First-principles data

| Formula | Case | experimental value | Functional | Theoretical energy gap [eV] |
|---|---|---|---|---|
| ferroelectric NaNO2 | (100) face, 8.9-Å-thick slab | bulk NaNO2 (Imm2): optical gap 3.14 eV (293.15 K, optical absorption edge) | HSE06 hybrid DFT | 4.20 |